Calculated properties

[r2SCAN] Ta5Rh (space group Cmmm): DOS near EF (about ±0.2 eV) = 0.713 states/eV per atom, isotropically averaged Drude plasma energy = 5.507 eV, direction-averaged ρλ = 9.580 10⁻¹⁶ Ω m²
[r2SCAN] hexagonal ZnCu (space group No. 187): DOS near EF (about ±0.2 eV) = 0.290 states/eV per atom, mean magnitude of the group velocity on the Fermi surface = 10.64 10⁵ m/s, isotropically averaged Drude plasma energy = 8.942 eV, ab-plane unscreened plasma frequency = 8.693 eV, ħω_p,c = 9.420 eV, direction-averaged ρλ = 7.417 10⁻¹⁶ Ω m²
[r2SCAN+D3(BJ)] cubic Ca₃MgN (space group No. 221), in the Sr₃MgN lattice: DOS near EF (about ±0.2 eV) = 0.639 states/eV per atom
[PBEsol] tetragonal TaCu₂Al₃ (space group No. 123): DOS near EF (about ±0.2 eV) = 0.376 states/eV per atom, VRH shear modulus G = 62.77 GPa, Young's modulus (Voigt–Reuss–Hill average) = 164.4 GPa, elastic constant C11 = 226.9 GPa, elastic constant C12 = 98.70 GPa, elastic constant C13 = 120.1 GPa
[r2SCAN] cubic HfIn₃N₄ (space group No. 221), biaxial ε∥ = +0.8%, (110) plane: DOS near EF (about ±0.2 eV) = 0.265 states/eV per atom, E_strained − E_unstrained = 1.386 meV/atom, average in-plane normal stress (+ tensile, − compressive) = 2.195 GPa
[LDA] melonite (NiTe₂): DOS near EF (about ±0.2 eV) = 0.515 states/eV per atom, mean magnitude of the group velocity on the Fermi surface = 6.269 10⁵ m/s
[LDA] hexagonal Hf₂AlN (space group No. 194), in the Ti₂AlN lattice: DOS near EF (about ±0.2 eV) = 0.321 states/eV per atom
[HSE06] hexagonal DyAg₃Ga₂ (space group No. 191) (remark: doubtful): DOS near EF (about ±0.2 eV) = 0.974 states/eV per atom, near-EF spin polarization = -61.81 %
[LDA] tetragonal TiNi₅Al₄ (space group No. 123), in the ScNi₅Al₄ lattice: DOS near EF (about ±0.2 eV) = 0.693 states/eV per atom
[LDA] tetragonal Mg₆AlSn (space group No. 123): DOS near EF (about ±0.2 eV) = 0.418 states/eV per atom
[PBEsol+D3(BJ)] La3Zn2Ga (space group Cmmm): DOS near EF (about ±0.2 eV) = 1.058 states/eV per atom
[PBEsol] Ti4RuPd (space group P4/mmm), -3% biaxial strain in the (001) plane, other dimensions held (remark: doubtful: the average over energy may be far from the value at the Fermi level itself, and can even change the other way): DOS near EF (about ±0.2 eV) = 0.630 states/eV per atom
[optB88-vdW] orthorhombic ordered AuSn₀.₅Ge₀.₅Te₂ (space group No. 42): DOS near EF (about ±0.2 eV) = 0.287 states/eV per atom
[LDA] In5Ge (space group Cmmm), on the lattice of In5Sn: DOS near EF (about ±0.2 eV) = 0.495 states/eV per atom
[HSE06] cubic CaYCuAg (space group No. 216): DOS near EF (about ±0.2 eV) = 0.676 states/eV per atom, mean magnitude of the group velocity on the Fermi surface = 6.153 10⁵ m/s, VRH shear modulus G = 24.09 GPa, Young's modulus (Voigt–Reuss–Hill average) = 62.52 GPa, elastic constant C11 = 81.50 GPa, elastic constant C12 = 36.43 GPa
[OFR2] monoclinic Sc₄PTe₄ (space group No. 12): DOS near EF (about ±0.2 eV) = 0.367 states/eV per atom
[LDA] WRu3 (space group P63/mmc): DOS near EF (about ±0.2 eV) = 1.046 states/eV per atom
[HISS] Ti3Cu4 (space group I4/mmm), +1% uniaxial strain along [001], other dimensions held: DOS near EF (about ±0.2 eV) = 0.308 states/eV per atom, near-EF spin polarization = 5.08 %, largest on-site spin moment = 0.709 Bohr magnetons, E_strained − E_unstrained = 0.877 meV/atom, σ (uniaxial, tension positive) = 2.011 GPa [expt.: unstrained Ti3Cu4 (I4/mmm): ordered moment = 0.17 μB (single crystal, for Ti, 5 K, single-crystal neutron diffraction)]
[r2SCAN] cubic CaCu₄In (space group No. 216), -1.5% strain applied along the [001] axis: DOS near EF (about ±0.2 eV) = 0.450 states/eV per atom, E_strained − E_unstrained = 1.151 meV/atom, σ (uniaxial, tension positive) = -1.493 GPa
[PBEsol] NbTiGe (space group I4/mmm), on the lattice of NbNiGe: DOS near EF (about ±0.2 eV) = 0.756 states/eV per atom, isotropically averaged Drude plasma energy = 3.960 eV, ab-plane unscreened plasma frequency = 4.046 eV, ħω_p,c = 3.780 eV, direction-averaged ρλ = 11.27 10⁻¹⁶ Ω m², resistivity–mean free path product in the basal plane = 10.80 10⁻¹⁶ Ω m²
[MN12-SX] trigonal HfTaS₃Se (space group No. 156): DOS near EF (about ±0.2 eV) = 0.285 states/eV per atom
[PBEsol] Ti2MoAl5 (space group Pmmm): DOS near EF (about ±0.2 eV) = 0.642 states/eV per atom, VRH shear modulus G = 72.75 GPa, Young's modulus (Voigt–Reuss–Hill average) = 183.8 GPa, Voigt-Reuss-Hill Poisson ratio ν_VRH = 0.264, longitudinal sound velocity vl (polycrystalline) = 7.160 km s⁻¹, S-wave velocity of the polycrystalline material = 4.057 km s⁻¹
[r2SCAN-L] trigonal HfSnSe₂Te₂ (space group No. 164): DOS near EF (about ±0.2 eV) = 0.142 states/eV per atom
[r2SCAN+SOC] tetragonal YNi₂Si₂ (space group No. 139): DOS near EF (about ±0.2 eV) = 0.585 states/eV per atom